dhcp Al (P63/mmc) | DFT (PBEsol) | mean atomic volume: 16.3 Å^3/atom; vs lab value: Al (Fm-3m): volume = 16.60 Å³/atom (diffraction)
Sb4S2TeSeI4 (Pm), superlattice period 2 + 2 | PET-MAD-S 1.6+D3(BJ) (machine-learned potential) | mean atomic volume: 32.0 Å^3/atom
In6N2P2SbAs (P3m1), superlattice period 1 + 1 | PET-OMat-S (machine-learned potential) | mean atomic volume: 24.6 Å^3/atom
zinc blende GaN (F-43m) | DFT (PBE) | mean atomic volume: 11.8 Å^3/atom; vs lab value: GaN (P63mc): volume = 11.52 Å³/atom (diffraction)